With GW (G₀W₀@PBE), we obtain for B3 beryllium selenide (pressurized to 10 GPa) a theoretical bandgap energy of 3.51 eV. Experiment gives BeSe (F-43m) at ambient pressure a band gap of 4.0 eV. Calculations on SnGeO4 in Cmmm with HSE06@PBE yield a theoretical bandgap energy of 2.76 eV. Calculations on Ta2Be in I4/mcm with DFT-PBEsol yield a theoretical bandgap energy of 0.00 eV. Calculations on zinc-blende InP in F-43m (-3% uniaxial strain along [001]) with DFT-HSE06 yield a theoretical bandgap energy of 1.40 eV. Experimentally, unstrained InP (F-43m) has a band gap of 1.3 eV (300 K). With DFT (LDA), we obtain for B2 TaW a theoretical bandgap energy of 0.00 eV. With mBJ, we obtain for rock-salt strontium monotelluride in Fm-3m a theoretical bandgap energy of 2.31 eV. In the lab, SrTe (Fm-3m) shows a smallest direct gap of 3.6 eV (optical spectroscopy). Calculations on TiNbSi in P3m1 with DFT-PBEsol yield a theoretical bandgap energy of 0.00 eV. With DFT-PBEsol, we obtain for thallium bismuth disulfide (TlBiS2) in R-3m a theoretical bandgap energy of 0.17 eV. When it is measured, the band gap is 0.4 eV.